DFT results

We ran MACE-MPA-0 (machine-learned potential) on an isolated sheet of ZnSiSe3 and found that its energy of formation is -0.27 eV/atom.
When RuIn3 (P42/mnm) (uniaxial strain ∥ [110]: -3%) is calculated with SevenNet-l3i5 (machine-learned potential), the volume is 23.0 Å³/atom.
When C15 Laves phase BaPd2 (Fd-3m) (+1.6% (001) biaxial strain) is calculated with RPBE, the energy relative to the unstrained cell is 2.180 meV/atom and the mean in-plane stress, positive in tension is 0.951 GPa.
When PtCu6 (R-3m) (-1% biaxial strain in the (0001) plane) is calculated with optB88-vdW, the density of states within about 0.2 eV of the Fermi level is 0.315 states/eV per atom.
We ran optB86b-vdW on Tl2CO (P3m1) (on the lattice of In2CO) and found that its density of states within about 0.2 eV of the Fermi level is 0.196 states/eV per atom and its mean Fermi velocity is 5.181 10⁵ m/s.
When MgAgCdSn (F-43m) is calculated with r²SCAN, the calculated band gap is 0.00 eV.
When GaAlN2 (P-6m2) is calculated with PBE, the calculated band gap is 1.69 eV.
When Cu7AuIn4 (P2/m) is calculated with WC, the density of states within about 0.4 eV of the Fermi level is 0.238 states/eV per atom.
When Si5Ge3 (P-43m) is calculated with PBEsol, the hole mass (harmonic mean over directions) is 0.169 m_e.
When RuAl2 (I4/mmm) is calculated with r²SCAN, the energy of formation is -0.76 eV/atom.
When Pb3Sn2Se2Te3 (I4mm) (under 2 GPa) is calculated with PBE, the volume is 31.0 Å³/atom.
We ran LDA on barium manganese arsenide (I4/mmm) and found that its largest spin moment on one atom is 2.866 μB. When BaMn2As2 (I4/mmm) is measured, the ordered moment is 3.88 μB (tetragonal ThCr2Si2-type, for Mn, 10 K, neutron powder diffraction).